First-principles data

| Crystal | Symmetry | experiment | Functional | Volume [Å³/atom] |
|---|---|---|---|---|
| LaSb | P4/mmm | LaSb (Fm-3m): volume 34.35 Å³/atom (diffraction) | r2SCAN meta-GGA | 31.3 |